DFT results

AgAuGa2Te8 (P-1) by DFT (r2SCAN) → atomic volume 27.7 A^3/atom
cubic double perovskite CrO<sub>6</sub>Sr<sub>2</sub>Ta, AFM, alternating (001) planes by DFT (r2SCAN) → atomic volume 12.3 A^3/atom
AlNaSiTe<sub>4</sub> (I-4) by SevenNet-l3i5 (machine-learned potential) → atomic volume 35.5 A^3/atom
Co-Pt compound CoPt<sub>7</sub> (Fm-3m), +1% equibiaxial strain in (001) by SevenNet-0 (machine-learned potential) → atomic volume 15.3 A^3/atom
Al<sub>2</sub>S<sub>5</sub>SeZn<sub>3</sub> (R3), +2% equibiaxial strain in (0001) by DFT (r2SCAN) → atomic volume 21.8 A^3/atom
barium silicide (BaSi<sub>2</sub>) (P4<sub>3</sub>32), -1.5% equibiaxial strain in (001) by SevenNet-0 (machine-learned potential) → atomic volume 25.7 A^3/atom; vs experiment: unstrained BaSi2 (P-3m1): volume = 25.20 Å³/atom (diffraction)
Cr-Ir-Rh compound CrIr<sub>2</sub>Rh (P4/mmm) by DFT (PBEsol) → atomic volume 13.3 A^3/atom
Cs2PF6 (Fm-3m) by mBEEF → atomic volume 21.0 A^3/atom
scandium zirconium iron germanide (ScZrFeGe<sub>2</sub>) (C2/m) by DFT (PBEsol) → atomic volume 16.5 A^3/atom
Y-Co-Ni compound YCoNi<sub>2</sub> (R3m) by DFT (PBE) → atomic volume 14.4 A^3/atom
ordered Ga<sub>0.5</sub>Al<sub>0.5</sub>Se (I4/mcm), +1% equibiaxial strain in (001) by rSCAN → atomic volume 24.0 A^3/atom
Ru-Pt-Ni compound Ru<sub>6</sub>PtNi<sub>2</sub> (P-3m1), under an applied pressure of 1.5 GPa by PET-OMat-S (machine-learned potential) → atomic volume 13.4 A^3/atom
titanium niobium molybdenum oxide (TiNbMo<sub>2</sub>O<sub>6</sub>) (R3), under an applied pressure of 10 GPa by DFT (r2SCAN) → atomic volume 10.6 A^3/atom
Zr-V-W compound Zr<sub>2</sub>VW<sub>3</sub> (P4/mmm) by r²SCAN+SOC → atomic volume 17.3 A^3/atom
Ca-Cd-Sn compound CaCdSn (P6<sub>3</sub>/mmc) by SevenNet-0 (machine-learned potential) → atomic volume 26.8 A^3/atom
strontium zinc silicide (Sr<sub>3</sub>Zn<sub>4</sub>Si<sub>2</sub>) (C2/m), +2.25% equibiaxial strain in (001) by SevenNet-0 (machine-learned potential) → atomic volume 25.6 A^3/atom
C3H3IO2 (Cmce), at 1 GPa by rVV10 → atomic volume 12.4 A^3/atom; vs experiment: C3H3IO2 (Cmce) at ambient pressure: volume = 13.97 Å³/atom (213 K, diffraction)
Eu-Pt-Al compound EuPtAl<sub>2</sub> (Cmcm) by HSE12s → atomic volume 21.9 A^3/atom
La2YMn4Sn4 (Immm), at 6 GPa by DFT (PBEsol) (remark: not the ground state) → atomic volume 20.4 A^3/atom
rhombohedral Ti2TlN (R3m) by optPBE-vdW → atomic volume 15.1 A^3/atom
Hg<sub>4</sub>Se<sub>4</sub>TeZn (Imm2) by DFT (r2SCAN) → atomic volume 29.4 A^3/atom
molybdenum germanide (Mo<sub>5</sub>Ge<sub>3</sub>) (I4/mcm), -0.75% [001] uniaxial strain by DFT (PBEsol) → atomic volume 14.7 A^3/atom
Ta-Zn compound Ta<sub>2</sub>Zn (Fmmm) by MACE-MPA-0 (machine-learned potential) → atomic volume 16.8 A^3/atom
hafnium tantalum silicide (HfTa<sub>2</sub>Si<sub>2</sub>) (P4/mbm) by r²SCAN-L → atomic volume 16.3 A^3/atom
Ba-Au-In compound Ba<sub>2</sub>Au<sub>6</sub>In (Fm-3m) by PET-MAD-S 1.6 (machine-learned potential) → atomic volume 25.2 A^3/atom
W6IrRh (Pm-3) by DFT (r2SCAN) → atomic volume 15.5 A^3/atom
Ga5AlN6 (Pmm2) by DFT (r2SCAN) → atomic volume 11.3 A^3/atom
Y2Pd3ZnSi4 (P-4m2), +1% biaxial strain in the (001) plane by r²SCAN+D3(BJ) → atomic volume 16.9 A^3/atom
Al2V3Mo2 (R-3m) by DFT (PBEsol) → atomic volume 14.2 A^3/atom
O<sub>2</sub>Si (C2/m) by hybrid DFT (HSE06) → atomic volume 18.9 A^3/atom; vs experiment: volume = 18.43 Å³/atom (298 K, diffraction)
scandium magnesium zinc nitride (Sc<sub>6</sub>MgZnN<sub>2</sub>) (R32) by DFT (PBEsol) → atomic volume 17.1 A^3/atom
Ge<sub>6</sub>NbTe<sub>8</sub> (R-3) by r²SCAN+rVV10 → atomic volume 31.2 A^3/atom